With SCAN+rVV10, we obtain for CoC2N2S2 in C2/m a largest spin moment on one atom of 2.546 μB. As measured, CoC2N2S2 (C2/m) has an ordered moment of 3.018 μB (for Co, 1.5 K, powder neutron diffraction).
With HSEsol, we obtain for MnCr2Se4 in P-1 (remark: doubtful) a largest spin moment on one atom of 4.493 μB.
With r²SCAN, we obtain for MnSiO3 in Pmma (remark: not the ground state) a largest spin moment on one atom of 4.518 μB.
Calculations on CaMnCr4Se8 in F-43m, no. 216 (-0.5% uniaxial deformation along [111]) with HSE yield a largest spin moment on one atom of 4.554 μB, an energy relative to the unstrained cell of 0.128 meV/atom and a uniaxial stress, positive in tension of -0.354 GPa.
Calculations on ErZnAsO in R-3m, no. 166 with HSE yield a largest spin moment on one atom of 2.966 μB.
With HSE, we obtain for Hf2ZrVN4 in P4mm (remark: not the ground state; doubtful) a largest spin moment on one atom of 2.087 μB.
With PBEsol+D3(BJ), we obtain for orthorhombic CuGeO3 in Pmma (-1.5% uniaxial strain along [010]) (remark: not the ground state) a largest spin moment on one atom of 0.588 μB.
Calculations on ilmenite nickel titanate in R-3, no. 148 (+1.5% uniaxial deformation along [1-100]) with r2SCAN+rVV10 (remark: not the ground state) yield a largest spin moment on one atom of 1.653 μB, an energy relative to the unstrained cell of 1.699 meV/atom and a uniaxial stress, positive in tension of 3.657 GPa. As measured, unstrained NiTiO3 (R-3) has an ordered moment of 2.3 μB (for Ni, neutron diffraction).
With LAK, we obtain for BaMoAsO6 in P312, no. 149 a largest spin moment on one atom of 0.838 μB.
With GGA-PBEsol, we obtain for PuCl3 in P63/m a largest spin moment on one atom of 4.740 μB.
Calculations on Gd3CuO6 in P-1 with HSE yield a largest spin moment on one atom of 6.927 μB.
Calculations on VCdBr4 in C2/m, no. 12 with DFT-LDA yield a largest spin moment on one atom of 2.574 μB and a hole mass (harmonic mean over directions) of 1.680 m_e.
With mBEEF, we obtain for CaNi4O8 in R-3m, no. 166 (+0.5% isotropic strain within the (0001) plane) a largest spin moment on one atom of 1.634 μB.
Calculations on CaFe2I6 in C2/m, no. 12 with BEEF-vdW yield a largest spin moment on one atom of 3.410 μB.
With HSE, we obtain for 1T-vanadium disulfide a largest spin moment on one atom of 1.162 μB.
With B1WC, we obtain for CsKBaMnBr6 in P3m1, no. 156 a largest spin moment on one atom of 4.525 μB.